monoclinic MgZn₂SSe₂ (space group Cm), I substitutional on Se (site 3 of 4), 1/8 substitution by AK13 → calculated widest gap near the Fermi level 3.091 eV, calculated gap between filled and empty levels 0.000 eV
triclinic BiIn₃Sb₂Te₉ (space group P1) by r²SCAN+D3(BJ) → calculated widest gap near the Fermi level 0.245 eV, calculated gap between filled and empty levels 0.245 eV
monoclinic Rb₄K₂Fe₂O₅ (space group Cm), Ni substitutional on Fe (site 1 of 2), 1/4 substitution by HSE06 → calculated widest gap near the Fermi level 2.466 eV, calculated gap between filled and empty levels 2.466 eV, net spin moment of the cell 2 μB, largest spin moment on one atom 3.394 μB
cubic NaLuRuH₆ (space group F-43m), neutral He interstitial defect, 36-site supercell by HSE06 → calculated widest gap near the Fermi level 4.011 eV, calculated gap between filled and empty levels 4.011 eV
Cu2HfS2Se (space group P-1), Br substituting for Se, 1 in 4 by TASK → calculated widest gap near the Fermi level 1.336 eV, calculated gap between filled and empty levels 0.000 eV
orthorhombic MgCd₂Zn₃Te₆ (space group Pmm2), neutral vacancy on the Te sublattice (site 6 of 6), 24-site supercell by SOGGA11-X → calculated widest gap near the Fermi level 3.070 eV, calculated gap between filled and empty levels 3.070 eV
monoclinic Ga₂AlB₂P₅ (space group Cm), S substitutional on P (site 5 of 5), 20% S doping by v2-sregTM → calculated widest gap near the Fermi level 0.585 eV, calculated gap between filled and empty levels 0.000 eV
orthorhombic Ta₂O₅ (space group Pmmn), Mn substitutional on Ta, 25% Mn doping by r²SCAN (remark: doubtful) → calculated widest gap near the Fermi level 0.389 eV [measured: undoped Ta2O5 (phase not stated): band gap 3.9 eV]
trigonal Cd₂Hg₃ZnS₆ (space group P3m1), neutral vacancy on the Hg sublattice (site 2 of 3), 48-site supercell by PBEsol → calculated widest gap near the Fermi level 0.374 eV, calculated gap between filled and empty levels 0.000 eV
cubic AgBC₄N₄ (space group P-43m), Pd substitutional on Ag, 1/4 substitution by HSE06 → calculated widest gap near the Fermi level 3.986 eV, calculated gap between filled and empty levels 3.986 eV, net spin moment of the cell 1 μB, largest spin moment on one atom 0.804 μB
rhombohedral Li₂AgBiCl₆ (space group R3) by r²SCAN → calculated widest gap near the Fermi level 3.412 eV, calculated gap between filled and empty levels 3.412 eV
GaAlS3 (space group R32), P substituting for S (site 1 of 2), 1 in 24 by HSE06+SOC → calculated widest gap near the Fermi level 1.119 eV, calculated gap between filled and empty levels 1.119 eV, net spin moment of the cell 1 μB, largest spin moment on one atom 0.294 μB, largest orbital moment on one atom, in size 0.002 μB
anticotunnite Li₂O by r²SCAN+rVV10 → calculated widest gap near the Fermi level 6.617 eV, calculated gap between filled and empty levels 6.617 eV [measured: Li2O (Fm-3m): band gap 8.0 eV (single crystal)]
monoclinic Sb₄O₅Br₂ (space group P2₁/c), Pb substitutional on Sb (4-fold site), 6.25% Pb doping by HSE06 (remark: doubtful: the cell isn't fully relaxed) → calculated widest gap near the Fermi level 3.229 eV, calculated gap between filled and empty levels 0.000 eV [measured: undoped Sb4O5Br2 (P21/c): band gap 3.4 eV (powder, UV-vis absorption edge)]
high-temperature Ru₂Ge₃, Mo substitutional on Ge (5-fold site), 8.33% Mo doping by M06-2X → calculated widest gap near the Fermi level 2.207 eV, calculated gap between filled and empty levels 2.207 eV, net spin moment of the cell 2 μB, largest spin moment on one atom 1.546 μB [measured: undoped Ru2Ge3 (tetragonal high-temperature phase, P-4c2): band gap 0.34 eV (high-temperature phase, gap derived from resistivity, resistivity vs temperature)]
Ti3SnO8 (space group P2) by r²SCAN → calculated widest gap near the Fermi level 2.849 eV, calculated gap between filled and empty levels 2.849 eV
BaSi4O9 (space group P-6c2), Se substituting for Si (6-fold site), 1 in 8 by HSE06 → calculated widest gap near the Fermi level 5.464 eV, calculated gap between filled and empty levels 5.464 eV
Cd4S3Se (space group P-4m2) by GW (G0W0 from r²SCAN) → calculated widest gap near the Fermi level 1.607 eV, calculated gap between filled and empty levels 1.607 eV
ferroelectric LiNbO₃, Te substitutional on Nb, 12.5% Te doping by HSE06 (remark: doubtful: the run may have ended in a false, metastable or unconverged electronic or spin state) → calculated widest gap near the Fermi level 2.934 eV, calculated gap between filled and empty levels 0.000 eV, net spin moment of the cell 0.000 μB, largest spin moment on one atom 0.000 μB [measured: undoped LiNbO3 (trigonal, R3c): band gap 4.0 eV]
monoclinic Ag₂HgGeSe₃Te (space group Cm) by HSE06 → calculated widest gap near the Fermi level 0.422 eV, calculated gap between filled and empty levels 0.422 eV
CaWO4 (space group C2/c) by TASK → calculated widest gap near the Fermi level 5.183 eV, calculated gap between filled and empty levels 5.183 eV
rhombohedral NaN₃ (space group R-3m) by r²SCAN+D3(BJ)-ATM → calculated widest gap near the Fermi level 4.450 eV, calculated gap between filled and empty levels 4.450 eV
triclinic Al₃PAsSb (space group P1) by HSE06+SOC → calculated widest gap near the Fermi level 1.185 eV, calculated gap between filled and empty levels 1.185 eV
cubic YRhZn₄ (space group F-43m), La substitutional on Y, 1/4 substitution by HSE06 → calculated widest gap near the Fermi level 0.349 eV, calculated gap between filled and empty levels 0.349 eV
rhombohedral InGaZnO₄ (space group R3m), Be substitutional on Ga, 1/4 substitution by HSE06 (remark: doubtful) → calculated widest gap near the Fermi level 1.661 eV [measured: undoped InGaZnO4 (R-3m): band gap 3.27 eV (powder, optical gap)]
orthorhombic Li₃NpO₄ (space group Fmmm), Mg substitutional on Li (site 1 of 3), 1/12 substitution by HSE06 → calculated widest gap near the Fermi level 2.086 eV, calculated gap between filled and empty levels 2.086 eV, net spin moment of the cell 9 μB, largest spin moment on one atom 2.449 μB
chalcopyrite-type ZnSiP₂, Pb substitutional on Si, 1/8 substitution by PBEsol → calculated widest gap near the Fermi level 1.047 eV, calculated gap between filled and empty levels 1.047 eV [measured: undoped ZnSiP2 (chalcopyrite, I-42d): band gap 2.07 eV (pseudodirect)]
hexagonal RbZnP (space group P-6m2), Se substitutional on P, 1/12 substitution by PBEsol+D3(BJ) → calculated widest gap near the Fermi level 0.695 eV, calculated gap between filled and empty levels 0.000 eV
monoclinic ordered In₀.₁₂₅Ga₀.₆₂₅Al₀.₂₅P (space group Pm), neutral H interstitial defect, 32-site supercell by HSE06 → calculated widest gap near the Fermi level 1.592 eV, calculated gap between filled and empty levels 0.000 eV
rhombohedral ordered LiMg₀.₅Zn₀.₅N (space group R3m), neutral vacancy on the Mg sublattice, 24-site supercell by rMS-RPBEl → calculated widest gap near the Fermi level 1.488 eV, calculated gap between filled and empty levels 0.000 eV
monoclinic BaWO₄ (space group C2/c), Mo substitutional on W, 1/4 substitution by PBEsol (remark: doubtful: it relaxed to a cell whose proportions differ from the given one's by over 8%) → calculated widest gap near the Fermi level 4.170 eV, calculated gap between filled and empty levels 4.170 eV
Cu2In2SiS6 (space group Cc), neutral Si vacancy, 44-atom cell by HLE16 → calculated widest gap near the Fermi level 1.559 eV, calculated gap between filled and empty levels 0.000 eV